DFT results

compound & symmetry & system & expt. & theory & remark & result \\
\hline
Ti$_2$AgYO$_6$ & I$\bar{4}$2m, #121 & - & - & LDA & doubtful & m$_e$* 0.96 m₀ \\
ordered Sn$_{0.5}$Ge$_{0.5}$S & P4mm, #99 & - & - & HSE06@PBE & - & calculated energy gap 0.64 eV \\
6H-SiC & P63mc & - & formation enthalpy -65.2 kJ/mol (6H, 298 K) & PBE & doubtful: it includes the strain energy of another functional's geometry & formation energy -0.27 eV per atom \\
Ru$_2$PbSrO$_6$ & Pmma, #51 & Pmma order with 67% unlike pairs & - & LDA & doubtful: it includes the strain energy of another functional's geometry & formation energy -1.74 eV per atom \\
NbSeTe & - & nanosheet & - & PBE & - & workfunction 5.03 eV \\
Cd4ZnSe4Te & R3m & - & - & PBE & - & VRH shear modulus G 15.19 GPa; VRH Young's modulus 40.84 GPa; elastic tensor component C$_{11}$ 66.22 GPa; elastic tensor component C$_{12}$ 32.85 GPa; elastic tensor component C$_{13}$ 29.80 GPa; elastic tensor component C$_{33}$ 77.25 GPa \\
WMoS2Se2 & P-6m2 & - & - & PBE+D3(BJ) & - & lattice parameter a 3.214 Å; unit-cell parameter c 12.41 Å; mass per unit volume 7.505 g/cc; ⟨d$_{NN}$⟩ 2.469 Å; smallest first-neighbour distance of selenium 2.525 Å; maximum first-shell bond length around selenium 2.525 Å \\
ordered Cs$_{0.5}$Na$_{1.5}$Se$_3$ & Cm, #8 & - & - & PET-MAD-S 1.6 (machine-learned potential) & - & cell volume per atom 28.8 Å³/atom \\
ordered Ta$_{0.5}$Nb$_{0.5}$N & P$\bar{6}$m2, #187 & +4.5% uniaxial strain along [11-20], other dimensions held & - & LDA & doubtful & strain energy 38.88 meV atom⁻¹ \\
tantalum nitride (TaN) & I4$_1$md, #109 & +2% biaxial strain in the (001) plane, other dimensions held & - & PBEsol & - & m$_e$* 0.50 m₀ \\
lead sulfate (PbSO$_4$) & - & nanosheet & - & PBEsol & - & ionization potential 7.17 eV \\
Ca2Mn2N & P4/mmm & +1% biaxial strain in the (001) plane & - & r²SCAN+rVV10 & doubtful: differences from other cells or methods may come from unequal k-meshes, smearings or other settings & largest atomic spin magnetic moment 4.188 Bohr magnetons \\
Rh$_3$ScB & Pm$\bar{3}$m, #221 & - & volume 13.56 Å³/atom (diffraction) & PBEsol & - & cell volume per atom 13.6 Å³/atom \\
silver ferrite (AgFeO$_2$) & R$\bar{3}$m, #166 & +1.5% uniaxial strain along [1-100] & unstrained AgFeO2 (3-layer polytype, R-3m): optical gap 1.82 eV (powder, diffuse reflectance) & WC & - & calculated energy gap 0.00 eV \\
PtHfS$_4$ & P2/m, #10 & -2.4% biaxial strain in the (100) plane & - & rev-vdW-DF2 & - & strain energy 11.44 meV atom⁻¹; mean in-plane stress (negative in compression) -3.708 GPa \\
Ga$_3$B$_3$N$_5$As & P3m1, #156 & -0.75% biaxial strain in the (0001) plane & - & r²SCAN+rVV10 & - & cell volume per atom 9.9 Å³/atom \\
B$_2$NP & R3m, #160 & - & - & PET-MAD-S 1.6 (machine-learned potential) & - & elastic tensor component C$_{44}$ 177.4 GPa \\
BC2N & P2221 & -2.4% biaxial strain in the (010) plane & - & PBEsol & - & lattice parameter a 3.496 Å; b-axis lattice constant 3.661 Å; unit-cell parameter c 3.501 Å; mass per unit volume 3.620 g/cc; ⟨d$_{NN}$⟩ 1.526 Å; smallest first-neighbour distance of nitrogen 1.524 Å \\
VTi$_3$Si$_4$ & Pmmm, #47 & -3% biaxial strain in the (010) plane & - & PBE & - & D(E) averaged from about 0.2 eV below to about 0.2 eV above E$_F$ 0.643 states/eV per atom; strain energy 25.14 meV atom⁻¹; mean in-plane stress (negative in compression) -10.36 GPa \\
ZrSSe & - & nanosheet & - & PBEsol & without LO-TO splitting & maximum zone-center phonon frequency (no LO-TO splitting) 332 cm-1 \\
Re1 S4 V1 & - & 2D sheet, +1% equibiaxial in-plane strain & - & PBEsol & - & direction-averaged hole mass m$_h$ (harmonic mean) 3.480 m₀; strain energy 2.466 meV atom⁻¹; mean in-plane stress (σ$_{xx}$ + σ$_{yy}$)/2 (negative in compression) 1.631 N/m \\
Chevrel phase CaMo$_6$S$_8$ & - & -0.8% uniaxial strain along [0001] & - & PBEsol & doubtful & D(E) averaged from about 0.4 eV below to about 0.4 eV above E$_F$ 0.456 states/eV per atom \\
Zr$_2$HfO$_6$ & C2, #5 & - & - & PBEsol & - & lattice parameter a 10.66 Å; b-axis lattice constant 6.189 Å; unit-cell parameter c 6.773 Å; mass per unit volume 3.395 g/cc; ⟨d$_{NN}$⟩ 1.945 Å; lattice angle β of the conventional cell 90.00 deg \\
ordered Sn$_{0.0625}$Si$_{0.4375}$Ge$_{0.5}$ & P$\bar{4}$m2, #115 & - & - & PBEsol & - & lowest zone-center optical phonon frequency (negative if imaginary) 42.84 cm-1 \\